Calculated properties

We ran r2SCAN+U on F7 Tl2 U1 (C2/c) and found that its magnetic moment per atom is 0.00 μ_B/atom.
We ran DFT (r2SCAN) on Al1 Ba2 Si2 Sr1 (Ibam) and found that its magnetic moment per atom is 0.16 μ_B/atom.
We ran DFT (r2SCAN) on Ga2 Gd3 Ni6 (Im-3m) and found that its magnetic moment per atom is 2.03 μ_B/atom.
We ran DFT (r2SCAN) on Al1 Ba4 Si3 (Pmm2) and found that its magnetic moment per atom is 0.09 μ_B/atom.
When Ba6 In3 Mg1 (P2_1/m) is calculated with DFT (r2SCAN), the magnetic moment per atom is 0.00 μ_B/atom.
We ran r2SCAN+U on Np1 O12 Yb6 (R-3) and found that its magnetic moment per atom is 0.37 μ_B/atom.
When Zn2Mn3O8 (C2/m) is calculated with r2SCAN+U, the magnetic moment per atom is 0.69 μ_B/atom.
We ran DFT (r2SCAN) on Cu2 Hf1 Ti1 (Pmmn) and found that its magnetic moment per atom is 0.36 μ_B/atom.
We ran DFT (r2SCAN) on Co1 Ni3 (P4/mmm) and found that its magnetic moment per atom is 1.00 μ_B/atom. Experiment gives Co1 Ni3 (alloy, Fm-3m) a saturation moment per atom of 0.9625 μB (magnetic induction).
When Cl6 K2 Np1 (C2/m) is calculated with r2SCAN+rVV10, the magnetic moment per atom is 0.33 μ_B/atom.
We ran DFT (r2SCAN) on Al2 Sc3 Zr1 (P4/mmm) and found that its magnetic moment per atom is 0.00 μ_B/atom.
We ran r2SCAN+U on Ga1 Ni1 O4 Sc1 (Imma) and found that its magnetic moment per atom is 0.00 μ_B/atom.